First-principles data

UAu2 (space group Cmmm) (+3% biaxial strain in the (001) plane) was studied in SevenNet-l3i5 (machine-learned potential), where its cell volume per atom equals 21.1 Å³ per atom. When unstrained UAu2 (P-3m1) is measured, the volume is 20.30 Å³/atom (diffraction).
Ba2AgCu4Sb3 (space group P-4m2) was studied in DFT (r2SCAN), where its enthalpy of formation equals -0.49 eV atom⁻¹.
monoclinic WCo4Rh4 (space group Cm, No. 8) (+2% biaxial strain parallel to (100)) was studied in DFT (PBEsol), where its unit-cell parameter a equals 11.12 Å, its lattice constant b equals 3.705 Å, its length of lattice vector c equals 7.962 Å, its crystal density equals 12.06 g/cm^3, its mean nearest-neighbour distance equals 2.560 Å and its min. Rh–1NN distance equals 2.547 Å.
tetragonal C3H9In (space group P42/n, No. 86) (pressure: 3 GPa) was studied in rVV10 (remark: without LO-TO splitting), where its highest optical phonon frequency at Γ equals 3128 cm-1.
tetragonal NaHg2GaO4 (space group I-42m, No. 121) was studied in DFT (PBEsol), where its enthalpy of formation equals -1.07 eV atom⁻¹.
VS2 (space group R-3m) was studied in DFT-LDA, where its D(E) averaged from about 0.4 eV below to about 0.4 eV above EF equals 0.608 states/eV per atom.
monoclinic Cr2TaHfC4 (space group P2/m, No. 10) was studied in DFT (r2SCAN) (remark: not the ground state), where its cell volume per atom equals 10.4 Å³ per atom.
monoclinic potassium tetratitanate (space group C2/m, No. 12) (-1.2% [010] uniaxial strain) was studied in DD-RSH-CAM, where its calculated lowest direct bandgap equals 6.745 eV. When unstrained K2Ti4O9 (C2/m) is measured, the band gap is 3.54 eV (optical absorption edge).
Within HSE12s, hexagonal Al2CuAgO4 (space group P-6m2, No. 187) is found to have a calculated band gap of 2.55 eV.
Hg3WN4 (space group I-42m) (-2% uniaxial strain along [001]) was studied in DFT (r2SCAN), where its cell volume per atom equals 16.1 Å³ per atom.
Within DFT (PBEsol), hexagonal Zr3RhFe2Al3 (space group P-62m, No. 189) is found to have a K0 of 155 GPa.
triclinic HgGaBr4 (space group P-1, No. 2) was studied in PBEsol+D3(BJ), where its hole effective mass (harmonic mean over directions) equals 1.557 mₑ.